Relaxed structures from a DFT study of interstitial Co in Sb2S3 (Pnma)

They can include metastable forms and reference structures, such as a clean host or a free molecule. Learned potentials proposed many of the starting structures, and made any amorphous part.

A periodic cell (CoS36Sb24, charge +3), relaxed in r2SCAN+rVV10 with forces of up to 0.10 eV/Å left:
61
Lattice="0 0 -11.2231 0 -11.4668 0 -11.522 0 0" pbc="T T T"
Sb -11.489 -10.367 -11.22
Sb -9.585 -6.999 -10.535
Sb -5.672 -7.113 -10.374
Sb -1.976 -7.091 -10.357
S -5.468 -1.209 -10.157
S -2.21 -1.231 -10.152
S -9.637 -1.436 -10.138
Co -3.841 -11.023 -9.645
S -9.602 -9.315 -9.559
S -5.6 -9.451 -9.344
S -2.063 -9.443 -9.346
Sb -3.857 -2.639 -8.872
S -7.622 -6.415 -8.77
S -0.042 -6.406 -8.758
Sb -7.728 -2.411 -8.751
Sb -0.035 -2.406 -8.788
S -3.83 -6.273 -8.629
S -3.85 -0.487 -7.473
S -7.657 -0.374 -7.369
S -0.055 -0.382 -7.366
Sb -11.473 -8.344 -7.104
Sb -7.684 -8.34 -7.097
Sb -3.815 -8.319 -7.139
S -9.6 -3.279 -6.917
S -5.772 -3.383 -6.631
S -1.923 -3.383 -6.622
S -9.574 -7.151 -5.94
S -5.785 -7.192 -5.884
S -1.837 -7.198 -5.88
Sb -9.614 -1.078 -5.687
Sb -5.828 -1.136 -5.58
Sb -1.872 -1.136 -5.578
Sb -3.849 -4.496 -4.944
Sb -7.668 -4.558 -4.809
Sb -0.025 -4.552 -4.809
S -11.483 -10.02 -4.562
S -7.751 -10.027 -4.565
S -3.869 -9.949 -4.636
S -11.488 -2.223 -3.959
S -7.724 -2.229 -3.958
S -3.854 -2.282 -3.885
Sb -5.809 -8.815 -3.464
Sb -1.91 -8.819 -3.461
Sb -9.615 -8.913 -3.231
S -5.795 -5.196 -3.158
S -1.889 -5.196 -3.158
S -9.606 -5.153 -3.097
S -5.798 -11.037 -2.012
S -1.894 -11.036 -2.017
S -9.604 -10.989 -1.769
Sb -5.746 -3.214 -1.575
Sb -1.924 -3.213 -1.579
Sb -9.595 -3.196 -1.446
S -3.837 -8.039 -1.224
S -7.627 -8.117 -0.961
S -0.052 -8.117 -0.975
Sb -3.845 -10.37 -0.735
S -3.83 -4.358 -0.359
S -7.636 -4.301 -0.272
S -0.029 -4.292 -0.26
Sb -7.732 -10.385 -0.011

A periodic cell (CoS36Sb24, charge +3, atomic moments summing to 2 μB), relaxed in r2SCAN+rVV10 with forces of up to 0.15 eV/Å left:
61
Lattice="0 0 -11.2231 0 -11.4668 0 -11.522 0 0" pbc="T T T"
Sb -11.51 -10.331 -11.198
Sb -7.724 -10.348 -11.216
Sb -9.593 -6.97 -10.54
Sb -5.729 -7.028 -10.391
Sb -1.937 -7.027 -10.373
S -2.117 -1.325 -10.15
S -9.63 -1.454 -10.137
S -5.56 -1.311 -10.15
Co -3.884 -11.105 -9.57
S -9.608 -9.287 -9.559
S -5.663 -9.33 -9.39
S -2.008 -9.344 -9.389
S -7.661 -6.355 -8.757
Sb -3.849 -2.655 -8.84
Sb -7.716 -2.471 -8.774
Sb -0.035 -2.467 -8.812
S -0.013 -6.35 -8.747
S -3.831 -6.246 -8.658
S -3.854 -0.522 -7.438
S -7.649 -0.42 -7.381
S -0.049 -0.43 -7.377
Sb -3.822 -8.282 -7.152
Sb -11.484 -8.323 -7.135
Sb -7.687 -8.319 -7.127
S -9.589 -3.327 -6.836
S -5.752 -3.403 -6.636
S -1.928 -3.399 -6.626
S -9.581 -7.161 -5.93
S -5.785 -7.178 -5.899
S -1.848 -7.186 -5.89
Sb -9.608 -1.097 -5.707
Sb -5.845 -1.171 -5.562
Sb -1.838 -1.168 -5.553
Sb -3.84 -4.519 -4.914
Sb -11.52 -4.572 -4.824
Sb -7.682 -4.571 -4.825
S -11.504 -10.037 -4.568
S -7.74 -10.035 -4.579
S -3.872 -9.947 -4.648
S -11.493 -2.239 -3.96
S -7.707 -2.243 -3.952
S -3.844 -2.297 -3.865
Sb -5.808 -8.813 -3.474
Sb -1.917 -8.822 -3.464
Sb -9.622 -8.929 -3.25
S -5.793 -5.199 -3.152
S -1.874 -5.198 -3.151
S -9.599 -5.147 -3.104
S -5.802 -11.022 -2.001
S -1.909 -11.028 -2.002
S -9.605 -10.975 -1.746
Sb -5.737 -3.212 -1.584
Sb -1.913 -3.213 -1.578
Sb -9.586 -3.18 -1.437
S -3.848 -8.023 -1.208
S -7.642 -8.094 -0.975
S -0.044 -8.096 -0.99
Sb -3.856 -10.352 -0.718
S -3.818 -4.35 -0.359
S -7.638 -4.298 -0.278
S -0.004 -4.3 -0.27

A periodic cell (CoS36Sb24, charge +3, atomic moments summing to 3.4 μB), relaxed in r2SCAN+rVV10 with forces of up to 0.15 eV/Å left:
61
Lattice="0 0 -11.2231 0 -11.4668 0 -11.522 0 0" pbc="T T T"
Sb -1.909 -7.004 -10.721
Sb -9.502 -6.88 -10.551
Sb -5.856 -6.873 -10.55
S -9.596 -1.387 -10.216
S -5.805 -1.375 -10.219
S -1.94 -1.376 -10.228
S -1.913 -9.192 -9.57
S -9.657 -9.096 -9.467
S -5.683 -9.089 -9.448
Sb -3.863 -2.473 -8.997
Sb -0.004 -2.477 -8.981
Sb -7.695 -2.503 -8.913
S -7.676 -6.229 -8.757
S -3.693 -6.22 -8.686
S -0.123 -6.223 -8.674
Co -1.913 -5.533 -7.542
S -7.691 -0.509 -7.39
S -3.846 -0.504 -7.395
S -0.015 -0.503 -7.397
Sb -3.875 -8.35 -7.266
Sb -7.657 -8.314 -7.278
Sb -11.447 -8.34 -7.221
S -1.911 -3.471 -6.761
S -9.608 -3.447 -6.63
S -5.759 -3.446 -6.626
S -9.569 -7.206 -5.987
S -5.735 -7.214 -6.006
S -1.886 -7.145 -5.976
Sb -1.951 -1.105 -5.672
Sb -9.616 -1.178 -5.64
Sb -5.795 -1.175 -5.639
Sb -7.682 -4.493 -4.958
S -7.694 -10.035 -4.659
Sb -11.459 -4.566 -4.733
Sb -3.903 -4.569 -4.741
S -3.82 -10.005 -4.597
S -0.033 -9.983 -4.607
S -7.69 -2.27 -3.901
S -3.817 -2.267 -3.897
S -0.036 -2.261 -3.894
Sb -9.596 -8.885 -3.449
Sb -5.777 -8.899 -3.448
Sb -1.933 -8.921 -3.22
S -9.591 -5.202 -3.098
S -5.762 -5.194 -3.102
S -1.917 -5.21 -3.053
S -1.915 -10.954 -1.784
S -9.55 -10.881 -1.814
S -5.803 -10.878 -1.812
Sb -9.605 -3.164 -1.577
Sb -5.753 -3.156 -1.575
Sb -1.914 -3.156 -1.576
S -11.506 -8.02 -1.061
S -3.84 -8.012 -1.053
S -7.671 -7.9 -0.946
S -11.513 -4.259 -0.297
S -7.67 -4.283 -0.336
S -3.833 -4.243 -0.291
Sb -7.682 -10.307 -0.123
Sb -11.51 -10.299 -0.028
Sb -3.833 -10.296 -0.023

A periodic cell (CoS36Sb24, charge +1), relaxed in r2SCAN+rVV10:
61
Lattice="0 0 -11.2231 0 -11.4668 0 -11.522 0 0" pbc="T T T"
Sb -5.856 -6.959 -10.667
Sb -1.9 -6.944 -10.672
Sb -9.635 -6.889 -10.486
S -5.904 -1.424 -10.257
S -1.714 -1.375 -10.282
S -9.577 -1.399 -10.233
Co -3.804 -1.947 -9.765
S -5.809 -9.202 -9.619
S -1.946 -9.173 -9.611
S -9.621 -9.168 -9.529
Sb -11.475 -2.585 -9.06
Sb -7.689 -2.644 -9.077
S -3.911 -6.428 -8.846
S -7.679 -6.251 -8.804
S -0.048 -6.244 -8.807
Sb -3.745 -3.746 -8.212
S -3.774 -0.708 -7.81
S -7.685 -0.618 -7.451
S -11.417 -0.601 -7.415
Sb -7.679 -8.26 -7.266
Sb -0.011 -8.258 -7.265
Sb -3.84 -8.358 -7.082
S -5.755 -3.548 -6.67
S -1.783 -3.522 -6.566
S -9.549 -3.581 -6.467
S -9.605 -7.177 -6
S -5.746 -7.17 -5.962
S -1.931 -7.146 -5.975
Sb -5.644 -1.161 -5.993
Sb -1.866 -1.151 -5.878
Sb -9.508 -1.24 -5.574
S -7.713 -10.053 -4.663
S -3.881 -10.032 -4.66
S -0.063 -10.045 -4.673
Sb -11.374 -4.584 -4.743
Sb -7.679 -4.598 -4.706
Sb -3.786 -4.621 -4.384
S -7.55 -2.259 -3.975
S -0.002 -2.251 -3.929
S -3.788 -2.265 -3.751
Sb -9.643 -8.994 -3.406
Sb -5.82 -8.947 -3.378
Sb -1.944 -8.943 -3.377
S -9.531 -5.176 -3.015
S -1.896 -5.163 -2.812
S -5.69 -5.148 -2.797
S -9.645 -10.965 -1.866
S -5.782 -10.961 -1.846
S -1.948 -10.956 -1.846
Sb -5.799 -2.864 -1.556
Sb -1.791 -2.883 -1.621
Sb -9.551 -3.053 -1.488
S -3.868 -8.065 -1.109
S -7.725 -8.035 -1.11
S -0.029 -8.013 -1.093
S -11.428 -4.213 -0.335
S -7.671 -4.218 -0.31
Sb -7.709 -10.303 -0.081
Sb -3.883 -10.328 -0.07
Sb -0.061 -10.302 -0.082
S -3.798 -3.544 -0.123

A periodic cell (CoS36Sb24, charge +1, atomic moments summing to 1.9 μB), relaxed in r2SCAN+rVV10:
61
Lattice="0 0 -11.2231 0 -11.4668 0 -11.522 0 0" pbc="T T T"
Sb -1.917 -6.911 -10.665
Sb -9.548 -6.827 -10.521
Sb -5.818 -6.838 -10.538
S -1.952 -1.298 -10.297
S -5.783 -1.452 -10.161
S -9.628 -1.445 -10.15
S -1.917 -9.135 -9.585
S -9.649 -9.063 -9.468
S -5.695 -9.054 -9.447
Sb -3.756 -2.619 -9.172
Sb -0.133 -2.636 -9.198
Sb -7.699 -2.628 -8.962
S -7.681 -6.221 -8.736
S -3.682 -6.134 -8.687
S -0.124 -6.15 -8.682
Co -1.897 -4.645 -8.294
S -7.684 -0.61 -7.385
S -3.796 -0.628 -7.44
S -0.061 -0.647 -7.44
Sb -7.652 -8.29 -7.263
Sb -3.786 -8.197 -7.206
Sb -0.014 -8.206 -7.186
S -9.632 -3.536 -6.593
S -5.722 -3.539 -6.587
S -1.917 -3.611 -6.349
S -5.738 -7.18 -5.963
S -9.574 -7.191 -5.95
S -1.893 -7.18 -5.813
Sb -1.927 -1.165 -5.787
Sb -9.626 -1.246 -5.687
Sb -5.756 -1.249 -5.684
Sb -7.687 -4.593 -4.881
S -7.699 -10.057 -4.654
Sb -11.476 -4.647 -4.724
Sb -3.892 -4.645 -4.731
S -3.871 -10.052 -4.584
S -11.52 -10.049 -4.579
S -7.684 -2.315 -3.917
S -11.497 -2.359 -3.782
S -3.862 -2.364 -3.781
Sb -9.603 -8.927 -3.421
Sb -5.785 -8.94 -3.417
Sb -1.935 -8.924 -3.342
S -9.535 -5.234 -3.007
S -5.813 -5.237 -3.01
S -1.91 -5.238 -2.983
S -9.526 -10.887 -1.763
S -5.827 -10.896 -1.769
S -1.925 -10.926 -1.779
Sb -1.921 -3.074 -1.749
Sb -9.558 -3.144 -1.624
Sb -5.776 -3.149 -1.622
S -11.49 -7.993 -1.071
S -3.866 -7.986 -1.065
S -7.673 -7.918 -0.913
S -7.66 -4.257 -0.259
S -11.503 -4.153 -0.313
S -3.828 -4.154 -0.31
Sb -7.682 -10.276 -0.03
Sb -3.839 -10.24 -0.037
Sb -0.003 -10.242 -0.043

A periodic cell (CoS36Sb24, charge -1), relaxed in r2SCAN+rVV10 with forces of up to 0.10 eV/Å left:
61
Lattice="0 0 -11.2231 0 -11.4668 0 -11.522 0 0" pbc="T T T"
Sb -7.685 -10.282 -11.168
Sb -0.002 -10.293 -11.201
Sb -5.855 -6.89 -10.682
Sb -1.837 -6.898 -10.667
Co -3.854 -8.405 -10.584
Sb -9.599 -6.833 -10.267
S -9.623 -1.46 -10.134
S -5.822 -1.49 -10.12
S -1.906 -1.491 -10.122
S -5.766 -9.151 -9.466
S -1.93 -9.16 -9.476
S -9.606 -9.172 -9.444
S -3.837 -6.442 -8.904
Sb -11.511 -2.598 -8.861
Sb -7.729 -2.604 -8.867
Sb -3.86 -2.583 -8.887
S -11.465 -6.208 -8.63
S -7.73 -6.203 -8.632
S -7.693 -0.55 -7.381
S -3.85 -0.532 -7.391
S -0.009 -0.541 -7.379
Sb -3.815 -8.279 -7.156
Sb -7.628 -8.245 -7.127
Sb -0.004 -8.243 -7.11
S -9.595 -3.422 -6.574
S -5.761 -3.428 -6.597
S -1.924 -3.423 -6.594
S -5.708 -7.106 -5.921
S -1.927 -7.104 -5.918
S -9.575 -7.188 -5.837
Sb -9.614 -1.108 -5.603
Sb -5.788 -1.144 -5.634
Sb -1.924 -1.142 -5.632
Sb -7.695 -4.52 -4.853
Sb -11.504 -4.523 -4.839
Sb -3.835 -4.525 -4.817
S -11.516 -10.069 -4.616
S -7.727 -10.095 -4.617
S -3.86 -9.951 -4.51
S -7.676 -2.251 -3.864
S -0.007 -2.251 -3.862
S -3.842 -2.26 -3.842
Sb -9.613 -9.031 -3.405
Sb -5.716 -8.859 -3.164
Sb -1.993 -8.848 -3.159
S -9.597 -5.155 -3.091
S -5.769 -5.153 -3.093
S -1.893 -5.157 -3.083
S -5.762 -10.953 -1.75
S -1.935 -10.953 -1.764
S -9.605 -10.979 -1.734
Sb -5.75 -3.15 -1.561
Sb -9.588 -3.126 -1.571
S -3.848 -7.752 -1.467
Sb -1.898 -3.154 -1.548
S -0.008 -8.057 -1.018
S -7.682 -8.049 -0.996
S -11.48 -4.259 -0.311
S -7.678 -4.265 -0.323
S -3.822 -4.249 -0.286
Sb -3.848 -10.723 -0.042

A periodic cell (CoS36Sb24, charge -1, atomic moments summing to 1.8 μB), relaxed in r2SCAN+rVV10 with forces of up to 0.12 eV/Å left:
61
Lattice="0 0 -11.2231 0 -11.4668 0 -11.522 0 0" pbc="T T T"
Sb -7.618 -10.535 -11.185
Sb -9.527 -6.891 -10.572
Sb -5.89 -6.893 -10.621
Sb -1.944 -6.845 -10.522
S -6.074 -1.193 -10.45
S -1.946 -1.326 -10.342
S -9.6 -1.318 -10.24
S -1.929 -9.134 -9.554
S -5.706 -9.095 -9.474
S -9.67 -9.067 -9.413
Sb -3.549 -2.951 -9.279
Sb -0.254 -2.756 -9.269
Sb -7.71 -2.481 -9.174
S -7.675 -6.219 -8.763
S -0.12 -6.171 -8.655
S -3.645 -6.128 -8.641
Co -1.843 -4.6 -8.24
S -3.78 -0.683 -7.42
S -0.105 -0.651 -7.407
S -7.664 -0.561 -7.38
Sb -7.652 -8.265 -7.277
Sb -11.503 -8.257 -7.183
Sb -3.779 -8.208 -7.158
S -9.617 -3.532 -6.573
S -5.715 -3.558 -6.523
S -1.938 -3.576 -6.279
S -9.572 -7.185 -5.961
S -5.737 -7.145 -5.966
S -1.887 -7.192 -5.801
Sb -5.72 -1.219 -5.751
Sb -1.952 -1.101 -5.75
Sb -9.644 -1.234 -5.725
Sb -7.666 -4.561 -4.846
Sb -11.452 -4.633 -4.736
Sb -3.885 -4.632 -4.724
S -7.692 -10.023 -4.626
S -0.004 -10.008 -4.552
S -3.891 -9.997 -4.533
S -7.694 -2.309 -3.854
S -11.473 -2.358 -3.759
S -3.863 -2.371 -3.716
Sb -5.815 -8.882 -3.355
Sb -9.595 -8.947 -3.338
Sb -1.94 -8.896 -3.295
S -1.876 -5.259 -2.99
S -9.551 -5.23 -2.981
S -5.819 -5.23 -2.989
S -9.552 -10.949 -1.789
S -5.813 -10.873 -1.786
S -1.904 -10.923 -1.77
Sb -1.905 -3.098 -1.77
Sb -9.554 -3.111 -1.629
Sb -5.804 -3.097 -1.644
S -11.473 -8.009 -1.059
S -3.864 -7.994 -1.062
S -7.682 -7.896 -0.93
S -3.813 -4.226 -0.385
S -11.502 -4.197 -0.312
S -7.669 -4.24 -0.255
Sb -11.492 -10.257 -0.036
Sb -3.814 -10.234 -0.006

A periodic cell (CoS36Sb24, charge -3), relaxed in r2SCAN+rVV10 with forces of up to 0.14 eV/Å left:
61
Lattice="0 0 -11.2231 0 -11.4668 0 -11.522 0 0" pbc="T T T"
Sb -3.841 -10.14 -11.15
Sb -7.737 -10.759 -11.145
Sb -0.081 -10.122 -11.128
Sb -9.49 -6.899 -10.612
Sb -5.861 -6.902 -10.628
S -9.42 -1.182 -10.359
S -5.994 -1.193 -10.413
S -1.927 -1.437 -10.349
Sb -1.909 -6.249 -10.191
S -9.688 -9.038 -9.407
S -5.654 -9.033 -9.396
S -1.917 -9.025 -9.424
Sb -3.599 -2.961 -9.275
Sb -0.264 -2.97 -9.255
Sb -7.69 -2.483 -9.216
S -7.674 -6.218 -8.751
S -0.083 -6.053 -8.456
S -3.736 -6.035 -8.449
Co -1.929 -4.491 -8.366
S -3.771 -0.711 -7.438
S -0.083 -0.713 -7.436
S -7.671 -0.567 -7.394
Sb -3.778 -8.269 -7.223
Sb -0.012 -8.284 -7.225
Sb -7.656 -8.249 -7.213
S -9.615 -3.543 -6.592
S -5.718 -3.549 -6.579
S -1.929 -3.627 -6.38
S -9.555 -7.211 -5.915
S -5.754 -7.199 -5.921
S -1.884 -7.281 -5.793
Sb -9.662 -1.232 -5.759
Sb -5.722 -1.225 -5.767
Sb -1.929 -1.137 -5.783
Sb -7.673 -4.606 -4.888
Sb -11.488 -4.65 -4.844
Sb -3.867 -4.659 -4.839
S -7.693 -10.083 -4.595
S 0 -10.058 -4.478
S -3.873 -10.038 -4.489
S -7.677 -2.34 -3.891
S -11.484 -2.384 -3.821
S -3.863 -2.402 -3.799
Sb -9.589 -8.98 -3.273
Sb -5.796 -8.959 -3.27
Sb -1.937 -8.91 -3.241
S -1.897 -5.262 -3.071
S -9.531 -5.235 -3.055
S -5.817 -5.231 -3.041
S -9.569 -10.983 -1.752
Sb -1.9 -3.117 -1.785
S -5.791 -10.946 -1.742
S -1.927 -10.894 -1.688
Sb -9.542 -3.114 -1.725
Sb -5.79 -3.096 -1.737
S -11.446 -7.988 -1.09
S -3.918 -7.982 -1.092
S -7.671 -7.824 -0.918
S -11.483 -4.252 -0.45
S -3.848 -4.236 -0.462
S -7.674 -4.192 -0.301

A periodic cell (CoS36Sb24, charge -2, atomic moments summing to 1 μB), relaxed in r2SCAN+rVV10:
61
Lattice="0 0 -11.2231 0 -11.4668 0 -11.522 0 0" pbc="T T T"
Sb -7.735 -10.728 -11.116
Sb -9.495 -6.888 -10.607
Sb -5.889 -6.892 -10.619
Sb -1.934 -6.802 -10.424
S -5.987 -1.155 -10.414
S -9.404 -1.142 -10.357
S -1.921 -1.39 -10.327
S -1.924 -9.11 -9.506
S -9.678 -9.049 -9.429
S -5.674 -9.043 -9.41
Sb -3.583 -2.949 -9.281
Sb -0.244 -2.912 -9.235
Sb -7.675 -2.433 -9.19
S -7.682 -6.198 -8.761
S -3.643 -6.096 -8.565
S -0.164 -6.106 -8.577
Co -1.9 -4.52 -8.319
S -3.774 -0.681 -7.41
S -0.095 -0.703 -7.406
S -7.666 -0.542 -7.367
Sb -7.657 -8.246 -7.282
Sb -3.801 -8.247 -7.191
Sb -0.008 -8.247 -7.185
S -9.595 -3.538 -6.56
S -5.732 -3.538 -6.543
S -1.932 -3.597 -6.328
S -9.577 -7.178 -5.956
S -5.743 -7.167 -5.962
S -1.891 -7.244 -5.777
Sb -9.674 -1.231 -5.736
Sb -5.706 -1.211 -5.745
Sb -1.945 -1.124 -5.74
Sb -11.464 -4.636 -4.78
Sb -7.656 -4.574 -4.85
Sb -3.851 -4.635 -4.785
S -7.702 -10.03 -4.599
S -11.515 -10.029 -4.514
S -3.888 -10.005 -4.526
S -11.478 -2.362 -3.79
S -3.87 -2.378 -3.758
S -7.675 -2.329 -3.827
Sb -9.59 -8.932 -3.313
Sb -5.812 -8.913 -3.313
Sb -1.942 -8.896 -3.298
S -1.891 -5.254 -3.03
S -9.549 -5.24 -3.011
S -5.8 -5.235 -2.999
S -9.575 -10.94 -1.785
S -5.795 -10.914 -1.793
S -1.929 -10.917 -1.749
Sb -9.554 -3.125 -1.674
Sb -5.782 -3.105 -1.704
Sb -1.891 -3.121 -1.725
S -11.49 -7.991 -1.054
S -3.885 -7.984 -1.061
S -7.676 -7.814 -0.936
S -11.517 -4.257 -0.37
S -3.804 -4.249 -0.394
S -7.676 -4.183 -0.266
Sb -3.892 -10.23 -0.035
Sb -0.024 -10.226 -0.013

A periodic cell (CoS36Sb24, atomic moments summing to 1.1 μB), relaxed in r2SCAN+rVV10 with forces of up to 0.14 eV/Å left:
61
Lattice="0 0 -11.2231 0 -11.4668 0 -11.522 0 0" pbc="T T T"
Sb -0.028 -10.269 -11.209
Co -3.863 -8.81 -10.77
Sb -1.898 -6.898 -10.457
Sb -9.635 -6.857 -10.4
Sb -5.866 -6.882 -10.443
S -1.912 -1.45 -10.12
S -9.611 -1.431 -10.127
S -5.791 -1.447 -10.121
S -9.627 -9.191 -9.521
S -1.995 -9.169 -9.443
S -5.707 -9.145 -9.433
Sb -3.849 -2.54 -8.861
Sb -11.505 -2.541 -8.84
Sb -7.713 -2.535 -8.837
S -11.488 -6.235 -8.672
S -7.752 -6.242 -8.671
S -3.842 -6.191 -8.701
S -11.514 -0.508 -7.352
S -7.674 -0.506 -7.352
S -3.836 -0.503 -7.353
Sb -3.826 -8.198 -7.187
Sb -7.649 -8.267 -7.069
Sb -0.006 -8.256 -7.079
S -9.585 -3.4 -6.581
S -5.747 -3.407 -6.572
S -1.906 -3.402 -6.572
S -9.587 -7.131 -5.876
S -5.757 -7.106 -5.901
S -1.889 -7.11 -5.893
Sb -9.594 -1.116 -5.584
Sb -5.751 -1.13 -5.598
Sb -1.907 -1.127 -5.597
Sb -11.499 -4.523 -4.808
Sb -7.66 -4.522 -4.816
Sb -3.814 -4.528 -4.812
S -11.498 -9.998 -4.612
S -7.752 -10 -4.62
S -3.879 -9.927 -4.586
S -11.507 -2.252 -3.84
S -7.667 -2.261 -3.831
S -3.824 -2.263 -3.84
Sb -9.623 -8.92 -3.376
Sb -5.732 -8.855 -3.233
Sb -2.006 -8.867 -3.24
S -9.582 -5.178 -3.069
S -5.746 -5.175 -3.078
S -1.887 -5.173 -3.073
S -5.864 -11.036 -1.942
S -1.866 -11.043 -1.949
S -9.609 -10.914 -1.741
Sb -9.57 -3.165 -1.55
S -3.853 -7.806 -1.451
Sb -5.732 -3.171 -1.547
Sb -1.888 -3.17 -1.528
S -7.65 -8.015 -0.98
S -0.065 -8.026 -0.997
Sb -3.873 -11.085 -0.389
S -11.485 -4.267 -0.277
S -7.647 -4.268 -0.285
S -3.806 -4.248 -0.265
Sb -7.735 -10.278 -0.004

A periodic cell (CoS36Sb24, atomic moments summing to 2.6 μB), relaxed in r2SCAN+rVV10 with forces of up to 0.16 eV/Å left:
61
Lattice="0 0 -11.2231 0 -11.4668 0 -11.522 0 0" pbc="T T T"
Co -3.854 -9.447 -10.785
Sb -9.602 -6.89 -10.503
Sb -5.822 -6.814 -10.387
Sb -1.873 -6.816 -10.375
S -5.804 -1.479 -10.087
S -1.916 -1.473 -10.087
S -9.616 -1.406 -10.12
S -9.623 -9.189 -9.558
S -5.715 -9.127 -9.526
S -1.986 -9.142 -9.53
Sb -11.49 -2.526 -8.797
Sb -7.742 -2.53 -8.806
Sb -3.855 -2.548 -8.768
S -11.511 -6.263 -8.728
S -7.709 -6.266 -8.725
S -3.845 -6.158 -8.682
S -11.516 -0.482 -7.339
S -7.691 -0.488 -7.335
S -3.844 -0.48 -7.338
Sb -0.011 -8.286 -7.059
Sb -3.829 -8.19 -7.126
Sb -7.652 -8.288 -7.046
S -9.593 -3.373 -6.555
S -5.765 -3.382 -6.567
S -1.904 -3.373 -6.573
S -9.59 -7.075 -5.971
S -5.759 -7.056 -5.933
S -1.892 -7.063 -5.928
Sb -9.603 -1.086 -5.561
Sb -5.759 -1.114 -5.573
Sb -1.911 -1.113 -5.562
Sb -11.514 -4.495 -4.783
Sb -7.653 -4.501 -4.779
Sb -3.825 -4.525 -4.754
S -7.746 -9.905 -4.652
S -11.504 -9.901 -4.648
S -3.878 -9.837 -4.581
S -7.67 -2.238 -3.819
S -3.826 -2.24 -3.846
S -0.005 -2.226 -3.831
Sb -9.623 -8.854 -3.391
Sb -5.705 -8.776 -3.168
Sb -2.03 -8.792 -3.164
S -9.591 -5.144 -3.05
S -5.732 -5.138 -3.043
S -1.907 -5.135 -3.045
S -1.767 -11.056 -2.076
S -5.954 -11.033 -2.055
S -9.61 -10.877 -1.802
Sb -9.577 -3.142 -1.495
Sb -5.707 -3.103 -1.465
Sb -1.91 -3.125 -1.438
S -3.861 -7.99 -1.281
S -7.658 -7.99 -1.006
S -0.047 -7.997 -1.022
Sb -3.858 -0.228 -0.734
S -7.662 -4.255 -0.268
S -11.475 -4.27 -0.248
S -3.815 -4.248 -0.239
Sb -7.706 -10.266 -0.048
Sb -0.005 -10.262 -0.045

A periodic cell (CoS36Sb24, charge +2, atomic moments summing to 1 μB), relaxed in r2SCAN+rVV10 with forces of up to 0.19 eV/Å left:
61
Lattice="0 0 -11.2231 0 -11.4668 0 -11.522 0 0" pbc="T T T"
Sb -5.867 -6.911 -10.721
Sb -1.817 -6.9 -10.714
Sb -9.607 -6.842 -10.446
S -9.592 -1.398 -10.251
S -5.933 -1.409 -10.291
S -1.713 -1.379 -10.295
Co -3.817 -1.983 -9.769
S -5.736 -9.104 -9.596
S -1.957 -9.099 -9.603
S -9.599 -9.136 -9.518
Sb -11.486 -2.615 -9.096
Sb -7.699 -2.64 -9.118
S -7.66 -6.224 -8.798
S -0.022 -6.23 -8.792
S -3.828 -6.24 -8.708
Sb -3.823 -3.847 -8.171
S -3.81 -0.695 -7.841
S -11.458 -0.653 -7.422
S -7.693 -0.657 -7.45
Sb -7.647 -8.261 -7.289
Sb -0.001 -8.269 -7.275
Sb -3.816 -8.35 -6.944
S -5.753 -3.628 -6.654
S -1.88 -3.636 -6.667
S -9.562 -3.627 -6.479
S -9.586 -7.203 -6.009
Sb -5.661 -1.195 -6.015
Sb -1.956 -1.219 -5.96
S -5.751 -7.153 -5.923
S -1.878 -7.159 -5.903
Sb -9.566 -1.286 -5.589
S -7.695 -10.08 -4.667
S -0.035 -10.082 -4.665
S -3.861 -10.015 -4.684
Sb -11.367 -4.642 -4.719
Sb -7.724 -4.64 -4.68
Sb -3.8 -4.677 -4.348
S -7.564 -2.296 -3.987
S -0.068 -2.293 -4.002
S -3.801 -2.31 -3.758
Sb -9.621 -8.987 -3.467
Sb -5.821 -8.94 -3.375
Sb -1.899 -8.939 -3.367
S -9.569 -5.195 -2.991
S -5.711 -5.166 -2.775
S -1.892 -5.178 -2.791
S -9.608 -10.902 -1.817
S -5.764 -10.935 -1.836
S -1.932 -10.94 -1.832
Sb -5.801 -2.854 -1.596
Sb -1.808 -2.881 -1.622
Sb -9.573 -3.021 -1.488
S -7.676 -7.973 -1.089
S -3.848 -8.024 -1.123
S -0.015 -7.971 -1.087
S -11.435 -4.211 -0.338
S -7.698 -4.199 -0.344
S -3.806 -3.571 -0.157
Sb -7.681 -10.263 -0.065
Sb -3.86 -10.261 -0.061
Sb -0.049 -10.262 -0.068

A periodic cell (CoS36Sb24, charge +2, atomic moments summing to 2.8 μB), relaxed in r2SCAN+rVV10 with forces of up to 0.18 eV/Å left:
61
Lattice="0 0 -11.2231 0 -11.4668 0 -11.522 0 0" pbc="T T T"
Sb -9.599 -6.961 -10.555
Sb -5.743 -7.031 -10.415
Sb -1.931 -7.027 -10.39
S -9.621 -1.435 -10.141
S -5.632 -1.347 -10.109
S -2.08 -1.336 -10.125
S -9.61 -9.277 -9.588
Co -3.901 -11.017 -9.426
S -5.721 -9.31 -9.396
S -1.967 -9.302 -9.367
Sb -3.85 -2.665 -8.894
S -11.52 -6.321 -8.769
S -7.674 -6.335 -8.78
Sb -7.69 -2.475 -8.813
Sb -0.029 -2.462 -8.833
S -3.844 -6.251 -8.683
S -7.665 -0.452 -7.36
S -0.028 -0.452 -7.355
S -3.836 -0.59 -7.343
Sb -11.49 -8.306 -7.164
Sb -3.821 -8.259 -7.158
Sb -7.684 -8.301 -7.148
S -9.597 -3.375 -6.727
S -5.763 -3.415 -6.601
S -1.904 -3.407 -6.586
S -9.581 -7.131 -5.954
S -5.789 -7.161 -5.918
S -1.853 -7.165 -5.922
Sb -9.603 -1.135 -5.659
Sb -5.825 -1.175 -5.55
Sb -1.851 -1.165 -5.531
Sb -3.827 -4.53 -4.891
Sb -11.508 -4.565 -4.835
Sb -7.679 -4.567 -4.831
S -3.877 -9.94 -4.666
S -11.498 -10.004 -4.618
S -7.762 -10.006 -4.617
S -11.496 -2.27 -3.893
S -7.695 -2.269 -3.893
S -3.841 -2.295 -3.859
Sb -5.813 -8.832 -3.456
Sb -1.921 -8.839 -3.453
Sb -9.628 -8.904 -3.31
S -9.588 -5.177 -3.087
S -5.766 -5.207 -3.126
S -1.891 -5.203 -3.127
S -5.83 -11.029 -2.057
S -1.885 -11.028 -2.056
S -9.617 -10.952 -1.785
Sb -5.737 -3.219 -1.58
Sb -1.905 -3.217 -1.573
Sb -9.578 -3.194 -1.485
S -3.847 -8.057 -1.228
S -7.644 -8.087 -1.012
S -0.054 -8.087 -1.015
Sb -3.858 -10.409 -0.717
S -11.517 -4.288 -0.27
S -7.633 -4.288 -0.271
S -3.815 -4.327 -0.309
Sb -11.512 -10.327 -0.012
Sb -7.724 -10.346 -0.039
